Calculated properties

- Rb$_{2}$Cd$_{2}$OSe$_{2}$ (space group C2/m): HISS computed band gap 2.8 eV
- Ti$_{5}$Si(10$\bar{1}$0) (space group R32), 4.3 Å film: DFT-LDA (remark: doubtful: it includes the strain energy of another functional's geometry) surface energy 2.1 J/m²
- Be$_{2}$AsN$_{3}$ (space group Cmc2$_{1}$): r2SCAN meta-GGA shear modulus (Hill average) 162.8 GPa, Young's modulus (Hill average) 385.2 GPa, Poisson's ratio (Hill average) 0.183, longitudinal speed of sound in a polycrystal 9.844 km/s, transverse speed of sound in a polycrystal 6.134 km/s, elastic Debye temperature 981.1 K
- Lu2TiO5 (space group Cmcm), (001) surface, 10.3 Å film: vdW-DF electron affinity 1.3 eV
- Sc$_{4}$GeAsTe$_{2}$ (space group P2/m), V$_{Ge}^{0}$ center, 32-atom cell: r2SCAN meta-GGA mean outward shift of the defect site's first shell of neighbours 0.096 Å, largest shift of a host atom 0.111 Å
- tetragonal Pt$_{3}$Al (space group P4/mbm), Sn$_{Pt}$ center (site 3 of 3), 1 in 24: r2SCAN meta-GGA density of states within about 0.4 eV of the Fermi level 0.399 states/eV per atom
- Mg$_{2}$GeO$_{4}$(010) (space group Pbam), 9.0 Å film: DFT-LDA electron affinity 3.5 eV
- CaNiGe(100) (space group P4/nmm), 12.4 Å film: DFT-LDA work function 3.5 eV
- BaZrO3 (space group R-3c), (11-20) surface, 11.8 Å film: HISS computed band gap 5.8 eV [experiment: BaZrO3 (Pm-3m): optical gap 4.76 eV (assuming an indirect gap, at an unstated temperature, from a Tauc plot of transmission, on a single crystal)]
- Ba2Mg2AsPO (space group Cmcm): HSE06 hybrid DFT volume 23 Å³ per atom
- Tl2PtCl5Br (space group #107), (100) slab, 10.4-Å-thick slab: HSE06 hybrid DFT mean distance to the nearest neighbour 2.562 Å, distance between the film's outermost nuclei 10.25 Å, shortest distance between two atoms 2.311 Å
- MoRh$_{3}$Zn$_{2}$(101) (space group P4/mmm), 5.4 Å film: DFT-LDA density of states within about 0.2 eV of the Fermi level 0.707 states/eV per atom
- In5Sn2Bi4 (space group P2/m), neutral Bi-on-Sn antisite, 33-atom cell: DFT (PBEsol) density of states within about 0.4 eV of the Fermi level 0.490 states/eV per atom
- YTlGeBr$_{6}$(11$\bar{2}$0) (space group P312), 14.4 Å film: HSE06 hybrid DFT ionization potential 7.1 eV
- SmRhSi3 (space group I4mm): DFT (PBEsol) density of states within about 0.4 eV of the Fermi level 1.681 states/eV per atom, spin polarisation near the Fermi level 82.20 %
- Rb$_{2}$LiAlH$_{6}$(110) (space group Fm$\bar{3}$m), 8.4 Å film: DFT (PBEsol) computed smallest direct gap 1.960 eV
- Na6AsBi (space group P-6m2), (11-20) surface, 13.1 Å film: optPBE-vdW (remark: doubtful: it includes the strain energy of another functional's geometry) surface energy 0.4 J/m²
- Cu2CdSnSSe3 (space group Cm), Cl substituting for Se (site 2 of 2), 1 in 12: DFT (PBEsol) substitution energy 0.1 eV
- Nb$_{2}$WSiGe (space group Pmc2$_{1}$): revTPSS (remark: doubtful: it includes the strain energy of another functional's geometry) energy of formation -0.4 eV per atom
- Cd$_{2}$HgSeTe$_{2}$ (space group C2), As$_{Te}$ center, 1 in 8: DFT-LDA (remark: doubtful: it includes the strain energy of another functional's geometry) substitution energy 1.0 eV
- SrCrF6 (space group R-3m): vdW-DF2 density of states within about 0.2 eV of the Fermi level 0.671 states/eV per atom, spin polarisation near the Fermi level 100 %, largest spin moment on one atom 1.867 μB
- ZrTiN (space group C2/m), (010) surface, 6.3 Å film: DFT (PBEsol) surface energy 2.5 J/m²
- A15 Cr$_{3}$Ir, Sn$_{Ir}$ center, 1 in 8: HSE06 hybrid DFT density of states within about 0.4 eV of the Fermi level 0.754 states/eV per atom
- HfTi$_{2}$Ge$_{2}$ (space group P4/mbm), V$_{Hf}^{0}$ center, 30-atom cell: DFT (PBEsol) density of states within about 0.4 eV of the Fermi level 0.724 states/eV per atom
- Pt$_{5}$S$_{4}$Se$_{3}$Te$_{3}$ (space group P1): r2SCAN meta-GGA density of states within about 0.4 eV of the Fermi level 0.225 states/eV per atom
- SbSe2 (space group R-3m), sheet, 1 layer: DFT-LDA density of states within about 0.2 eV of the Fermi level 0.626 states/eV per atom
- La$_{2}$RuPt$_{3}$As$_{4}$ (space group P$\bar{4}$m2), V$_{Pt}^{0}$ center (5-fold site), 30-atom cell: HSE06 hybrid DFT density of states within about 0.4 eV of the Fermi level 0.389 states/eV per atom
- Ta$_{2}$W$_{2}$S$_{7}$Te (space group P3m1), Te$_{S}^{0}$ center (site 3 of 7), 36-atom cell, from the pure elements: SCAN+rVV10 (remark: doubtful: it includes the strain energy of another functional's geometry) defect formation energy 1.2 eV
- NiAgCu$_{2}$(11$\bar{2}$0) (space group R3m), 7.9 Å film: r2SCAN meta-GGA mean distance to the nearest neighbour 2.450 Å, distance between the film's outermost nuclei 7.186 Å, shortest distance between two atoms 2.340 Å
- Zn$_{4}$SSe$_{3}$ (space group P3m1), Zn$_{S}^{0}$ center, 32-atom cell, from the pure elements: r²SCAN+D3(BJ)-ATM defect formation energy 5.0 eV
- Pd5Ni4 (space group Immm): r2SCAN meta-GGA computed band gap 0.0 eV
- Na6CrFeSi2C2O14 (space group Pm): r²SCAN+rVV10 (remark: not the ground state) largest spin moment on one atom 4.007 μB